First-principles data

Within r2SCAN, barium nickel iridium oxide (Ba$_2$NiIrO$_6$) in #225 is found to have a crystal density of 7.96 g cm⁻³ and an E$_{coh}$ per atom of 5.21 eV/atom.

K$_2$PtI$_6$ (dipotassium hexaiodoplatinate) in #128 was studied in r2SCAN+rVV10, where its crystal density equals 5.16 g cm⁻³, its ΔE vs. competing phases equals -31 meV per atom and its E$_{coh}$ per atom equals 2.73 eV/atom. Experimentally, K2PtI6 (cubic, Fm-3m) has a density of 5.18 g/cm³ (printed as specific gravity).

Within r2SCAN, Al$_2$(CN$_2$)$_3$ in #12 is found to have a formation enthalpy of -0.51 eV/atom.

Within PBE, scandium iron hydride (Sc$_2$FeH$_2$) in #139 is found to have a maximum local magnetic moment of 1.11 μ_B, a magnetization of 0.00 T, a Fermi-level spin polarization magnitude of 0.0 % and an energetic preference for ferromagnetism over the lowest-lying alternative ordering of -8 meV per magnetic atom.

Within r2SCAN, Nb$_2$O$_5$ (diniobium pentoxide) in #65 (no spin) is found to have an average volume per atom of 13.8 Å^3/atom. As measured, Nb2O5 (C2/c) has a volume of 11.91 Å³/atom (diffraction).

Within r2SCAN, α-copper(II) orthovanadate is found to have a maximum local magnetic moment of 0.67 μ_B, a magnetization of 0.00 T and an energetic preference for ferromagnetism over the lowest-lying alternative ordering of -11 meV per magnetic atom.

Within r2SCAN, CsZr2AsTe2 in P63/mmc (no spin) is found to have a shear elastic modulus of 29 GPa and a Young's modulus of elasticity of 74 GPa.

MoSCl in #216 was studied in optB88-vdW, where its average volume per atom equals 19.3 Å^3/atom.

Within a study of an altermagnet's splitting in HSE06 (with r2SCAN's k-mesh correction), MoBr$_2$Cl in #15 is found to have a HSE06 mean altermagnetic band splitting of 0.069 eV.

C15 Laves phase BaPd$_2$ in #227 (element: H) was studied in r2SCAN, where its calculated band gap after filling with hydrogen equals 0.00 eV.

EuHCl in P4/nmm was studied in r2SCAN, where its formation enthalpy equals -1.78 eV/atom.

CaIn$_2$Te$_2$I$_2$ in #156 (no spin) was studied in r2SCAN+rVV10, where its formation enthalpy equals -1.04 eV/atom.